Computed values

Cs4HgCdTe2 (space group R-3m) by DFT-PBE → volume 47.6 Å3/atom
Bi2FeAlO6 (space group No. 146) by DFT-PBEsol → volume 11.7 Å3/atom
alpha-quartz SiO2 (space group P3221), at 20 GPa by DFT-PBE → volume 9.9 Å3/atom [experimental value: SiO2 (P3121) at ambient pressure: volume 12.58 Å³/atom (diffraction)]
YSc2N3 (space group No. 164), -1.6% (0001) biaxial strain by MACE-MPA-0+D3(BJ) (machine-learned potential) → volume 12.0 Å3/atom